First-principles data

HfNiGe (space group F-43m, No. 216), -3.6% biaxial strain in the (001) plane, other dimensions held by DFT (PBE) -> hole mass (harmonic mean over directions) 0.514 m_e, energy relative to the unstrained cell 49.46 meV/atom, mean in-plane stress, positive in tension -15.01 GPa
yttrium platinum antimonide (space group F-43m, No. 216) by DFT (PBEsol) -> volume 23.2 Å³/atom [observed: volume = 23.05 Å³/atom (diffraction)]
InAl3Sb2As2 (space group P-4m2, No. 115) by PBE+D3(BJ) -> lowest optical phonon at the zone centre (negative if imaginary) 52.61 cm⁻¹
rock-salt ScSb (space group Fm-3m), +0.5% biaxial strain in the (110) plane by DFT (PBEsol) -> density 5.631 g/cm³, mean distance to the nearest neighbour 2.903 Å, shortest distance from Sc to its first shell of neighbours 2.903 Å, longest distance from Sc to its first shell of neighbours 2.916 Å, strain normal to the (110) plane -0.396 %
rock-salt HfN (space group Fm-3m), -1.2% biaxial strain in the (110) plane by DFT (PBEsol) -> electron-phonon coupling constant λ 0.699, electrons' mean free path at 300 K 6.368 nm
C15 TaV2 (space group Fd-3m) by DFT (r2SCAN) -> density of states within about 0.2 eV of the Fermi level 1.306 states/eV per atom
cubic BAs (space group F-43m), at 3 GPa by HSE06@PBE -> calculated band gap 1.81 eV [observed: BAs (zincblende, F-43m) at ambient pressure: band gap = 1.82 eV]
MgCl2 (space group P42/mnm) by PET-OMAD-S (machine-learned potential) -> volume 21.6 Å³/atom [observed: MgCl2 (P-3m1): volume = 22.68 Å³/atom (diffraction)]
BeHgS2 (space group P-4m2, No. 115) by PET-MAD-S 1.6 (machine-learned potential) (remark: doubtful) -> mean lattice thermal conductivity at 300 K 4.338 W/(m K), lattice thermal conductivity across the c axis at 300 K 5.594 W/(m K), lattice thermal conductivity along the c axis at 300 K 1.827 W/(m K), mean lattice thermal conductivity at 300 K with a single isotope of each element 4.366 W/(m K)
zinc-blende CdTe (space group F-43m) by DFT-LDA -> hole mass (harmonic mean over directions) 0.123 m_e [observed: hole mass = 0.66 m_e (zincblende, 77 K)]
beta-molybdenum diboride (space group R-3m, No. 166), +1% biaxial strain in the (0001) plane by DFT (PBEsol) -> density of states within about 0.2 eV of the Fermi level 0.308 states/eV per atom, Drude plasma energy (mean over directions) 6.106 eV, Drude plasma energy (in the basal plane) 5.429 eV, Drude plasma energy (along c) 7.274 eV, resistivity times mean free path, ρλ (mean over directions) 9.060 10⁻¹⁶ Ω m², resistivity times mean free path, ρλ (in the basal plane) 10.70 10⁻¹⁶ Ω m²
TaMoCO (space group P3m1, No. 156) by DFT (r2SCAN) -> volume 10.9 Å³/atom